When Nb3In (Pm-3n) is measured, the volume is 18.64 Å³/atom (diffraction). According to r2SCAN, cubic Nb-In compound Nb<sub>3</sub>In in Pm-3n has a V/N of 18.7 Å³/atom. At the SCAN level, cubic ruthenium rhodium phosphide RuRhP in F-43m shows a near-Fermi-level density of states (DOS, window half-width ≈ 0.2 eV) of 0.917 states/eV per atom and an average Fermi velocity of 4.931 10⁵ m/s. According to optB88-vdW, trigonal Pt<sub>4</sub>S<sub>2</sub>Se<sub>5</sub>Te in P3m1 ((0001) plane strained biaxially by +1.5%) has a computed VBM–CBM gap of 0.00 eV. According to PET-OMat-S (machine-learned potential), L12 PtNi<sub>3</sub> in Pm-3m ((001) plane strained biaxially by +1.5%) has a V/N of 12.3 Å³/atom.